Calculated properties

Within PET-OMat-S (machine-learned potential), CuSn3 (C2/m) (at 6 GPa) (remark: doubtful: it relaxed to a cell whose proportions differ from the given one's by over 8%) is found to have a volume of 21.7 Å³ per atom.
Within PBE+D3(BJ), ordered AlSe0.5S0.5 (P-6m2) is found to have a volume of 23.0 Å³ per atom.
When unstrained MgTe (P63mc) is measured, the volume is 33.00 Å³/atom (diffraction). wurtzite MgTe (+3% (10-10) biaxial strain) was studied in RPBE, where its volume equals 36.7 Å³ per atom.
Within PET-OMAD-S (machine-learned potential), CuZr (Cm) is found to have a volume of 16.9 Å³ per atom.
Pb5C2Ge3 (I-4m2) was studied in PET-OMAD-S (machine-learned potential), where its volume equals 25.7 Å³ per atom.
ordered GeS0.5Se0.25Te0.25 (Pm) (+2% (001) biaxial strain) was studied in rev-vdW-DF2, where its volume equals 24.2 Å³ per atom.
Within SevenNet-0+D3(BJ) (machine-learned potential), LaYAl2O6 (I-42m) is found to have a volume of 10.5 Å³ per atom.
Within PBE+U, KYCrO4 (Pbcm) is found to have a volume of 13.4 Å³ per atom.
Within SevenNet-0 (machine-learned potential), MnFe2 (P-3m1) (+1.5% (10-10) biaxial strain) is found to have a volume of 11.4 Å³ per atom.
Measurements on BN (F-43m) at ambient pressure find a volume of 5.91 Å³/atom (diffraction). Within revPBE, c-BN (at 3 GPa) is found to have a volume of 5.9 Å³ per atom.
ordered W0.5Mo0.5O3 (Fm-3m) was studied in TPSS, where its volume equals 14.1 Å³ per atom.
BaCaTi2O6 (Imm2) (+2% biaxial strain in the (100) plane) was studied in CHGNet 0.3.0 (machine-learned potential), where its volume equals 13.3 Å³ per atom.